Task: estimate the DFT (r2SCAN) result for Nb₂RhSi₂ (P4/mbm, tetragonal).
Answer: σ_abs/V for a small spherical nanoparticle in water at λ = 400–700 nm 12 μm²/μm³ and σ_abs/V for a small spherical nanoparticle in water at λ = 700–1350 nm 3.9 μm²/μm³

Task: estimate the DFT (r2SCAN) result for Co₃Al₃Si (R-3m, rhombohedral).
Answer: unscreened Drude ħω_p 5.48 eV, smallest principal Drude plasma energy ħω_p 5.42 eV, −ε_1/ε_2 at 633 nm 0.28, solar absorptance at zero transmittance 44 %, visible light transmittance of a 10 nm film 40 % and mean ε2 over 800–2500 nm (interband only, no Drude term) 19

Q: What does DFT (r2SCAN) give for MgTeO₃ (Pnma, orthorhombic)?
A: The V_zz at the Mg nucleus is 1.80 ×10²¹ V/m², the η of the EFG at Mg is 0.12, the magnitude of e²qQ/h at the Mg site is 8.65 MHz, the highest NQR transition frequency for Mg is 2.59 MHz, the V_zz at the Te nucleus is -47.4 ×10²¹ V/m² and the η of the EFG at Te is 0.19.

Task: estimate the r2SCAN+rVV10 shifted to the HSE06 gap result for Ba₂Si₂Te₅ (Pna2₁, orthorhombic).
Answer: refractive index extrapolated to infinite wavelength 2.82, optical dielectric constant 7.96, n(589 nm) 3.31, long-wavelength birefringence 0.050, optical birefringence at 589 nm 0.224 and lowest photon energy with direct absorption coefficient α_dir ≥ 1 μm⁻¹ 2.19 eV

Q: What does r2SCAN + spin-orbit coupling give for C₁₄H₂₄FeKN₈ (I4/m, tetragonal)?
A: The magnetocrystalline anisotropy constant is -0.031 MJ/m³ and the magnetocrystalline energy is -0.087 meV per magnetic atom.

Task: estimate the DFT (r2SCAN) result for Cd(BF4)F (C2/c).
Answer: V_zz at the Cd nucleus -17.1 ×10²¹ V/m², η of the EFG at Cd 0.15, V_zz at the B nucleus -0.095 ×10²¹ V/m², η of the EFG at B 0.76, magnitude of e²qQ/h at the B site 0.093 MHz and highest NQR transition frequency for B 0.051 MHz

Q: What does DFT (r2SCAN) give for Y2CoNiC (P4/mmm)?
A: The first-neighbor distance r(Co–C) is 1.78 angstrom, the first-neighbor distance r(Y–C) is 2.46 angstrom and the first-neighbor distance r(Y–Ni) is 3.03 angstrom.

Q: What does DFT (r2SCAN) give for Sr₃Pt₄Zn₄ (Immm, orthorhombic)?
A: The interband contribution to ε_2 at 0.5 eV is 60, the interband contribution to ε_2 at 0.75 eV is 34, the interband contribution to ε_2 at 1 eV is 25, the interband contribution to ε_2 at 1.25 eV is 20, the interband contribution to ε_2 at 1.5 eV is 17 and the interband contribution to ε_2 at 2 eV is 16.

Q: What does r2SCAN+rVV10 give for the 121Sb Mössbauer spectrum of La3Sb2Se (Fddd)?
A: The mean isomer shift δ with respect to InSb is 1.13 mm/s.

Q: What does hybrid DFT (HSE06) give for Ba₃Zr₂TiO₉ (P-3m1, trigonal)?
A: The calculated band gap is 4.06 eV.

Q: What does r2SCAN+U+rVV10 give for Na3Li3CrBr8 (C2/m)?
A: The spin splitting between the valence band edges is 1.91 eV and the width of the fully spin-polarized energy window above the CBM is 2.21 eV.

Task: estimate the DFT (r2SCAN) result for TaFeRhPt (Pmmm, orthorhombic).
Answer: magnitude of the Ta spin magnetic moment with spin-orbit coupling 0.43 Bohr magnetons, magnitude of the Fe spin magnetic moment with spin-orbit coupling 2.61 Bohr magnetons and net μ_spin (SOC) 1.95 μB per formula unit

Q: What does DFT (r2SCAN) give for GdCuS2 (P21/c)?
A: The volume per atom is 18.9 A^3/atom.
Experimentally, it has a volume of 18.79 Å³/atom (diffraction).

Task: estimate the DFT (r2SCAN) result for Mn2Co2Ir2GaSi (P-4m2).
Answer: d ln μ/d ln V of the magnetic moment μ 0.54 and B 221 GPa

Q: What does r2SCAN+rVV10 give for MnCrSe₄ (P2/m, monoclinic)?
A: The elastic stiffness C11 is 46.6 GPa, the elastic stiffness C12 is 28.6 GPa, the elastic stiffness C13 is 28.8 GPa, the elastic stiffness C22 is 105 GPa, the elastic stiffness C23 is 31.3 GPa and the elastic stiffness C33 is 107 GPa.

Q: What does DFT (r2SCAN) give for VMoAs₄ (Cm, monoclinic)?
A: The ⟨μ_spin(V)⟩ including induced moments is 0.70 Bohr magnetons.